First-principles data

Task: estimate the r2SCAN+D3(BJ)-ATM+SOC result for Ba4 Se3 Te1 (R-3m, rhombohedral).
Answer: reciprocal of the direction-averaged inverse hole effective mass 0.641 m0

Task: estimate the DFT (PBEsol) result for Sr2Co2GaGe (P4mm).
Answer: average DOS within approximately ±0.2 eV of the Fermi level 0.737 states/eV per atom, G_H 22.42 GPa, E_Hill 53.19 GPa, elastic stiffness c11 115.8 GPa, elastic stiffness c12 27.35 GPa and elastic stiffness c13 22.68 GPa

Task: estimate the PET-OMAD-S (machine-learned potential) result for Al1 As1 Ga1 N1 (P3m1, trigonal).
Answer: volume per atom 16.3 Å^3/atom

Task: estimate the DFT (r2SCAN) result for Ag1 Ca1 Cs1 H4 (I4mm, tetragonal).
Answer: lowest ω_opt(Γ) (< 0 if imaginary) -513.4 1/cm, orientationally averaged electronic relative permittivity ε_r,∞ 3.983 and long-wavelength refractive index n_∞ averaged over polarisation directions 1.996

Q: What does HISS give for S3 Se3 Y4 (Pmc21, orthorhombic) (cell parameters taken from La4Se3S3) (remark: doubtful: a control may not isolate what it is meant to, or may not be quite as described)?
A: The calculated energy band gap is 2.28 eV.

Q: What does DFT (PBEsol) give for Cu2 Nb1 Ti3 (P4/mmm, tetragonal)?
A: The lowest ω_opt(Γ) (< 0 if imaginary) is 100.0 1/cm.

Q: What does hybrid DFT (HSE06) give for F6 In1 Na1 Sn1 (P312, trigonal) (remark: without LO-TO splitting)?
A: The highest Γ-point phonon frequency is 556 1/cm.

Q: What does GW (G0W0@r2SCAN) give for Cs1 F6 Pb2 Rb1 (Pm, monoclinic)?
A: The calculated direct gap E_g,dir is 6.593 eV.

Task: estimate the DFT (r2SCAN) result for Ca1 Sn3 Te4 (Pm-3m, cubic) (remark: doubtful: the gap is so narrow that the bands may be inverted).
Answer: m_e* 0.12 m0

Q: What does PBEsol+D3 give for Al4 S3 Se3 (Cm, monoclinic) (remark: doubtful: it includes the strain energy of another functional's geometry)?
A: The formation energy per atom is -1.02 eV atom⁻¹.

Task: estimate the SCAN result for Ag1 Si1 Y2 (Amm2, orthorhombic).
Answer: average DOS within approximately ±0.2 eV of the Fermi level 0.598 states/eV per atom and avg. Fermi velocity v_F 2.911 10⁵ m/s

Task: estimate the rVV10 result for AlGa5Te6 (Cm).
Answer: m_e* 0.10 m0

Q: What does DFT (LDA) give for B2 Cr3 V1 (Fmm2, orthorhombic) (-0.8% [001] uniaxial strain)?
A: The volume per atom is 9.1 Å^3/atom.

Task: estimate the DFT (PBEsol) result for Al1 Co3 W2 (Cmmm, orthorhombic) (under biaxial strain of -2.4% in the (001) plane) (remark: without LO-TO splitting).
Answer: highest Γ-point phonon frequency 454 1/cm

Task: estimate the DFT (r2SCAN) result for Ge1 Hf1 O4 (Cmmm, orthorhombic) (under biaxial strain of +3% in the (001) plane).
Answer: volume per atom 11.4 Å^3/atom
In the lab, unstrained Ge1 Hf1 O4 (I41/a) shows a volume of 10.34 Å³/atom (diffraction).

Q: What does PBEsol+DMFT give for F6 Li1 Mo1 Rb2 (Fm-3m, cubic) (cell parameters taken from K2LiMoF6)?
A: The maximum long-time d-shell magnetic moment in the paramagnetic phase is 2.854 μB and the highest instantaneous on-site magnetic moment of the d electrons is 2.952 μB.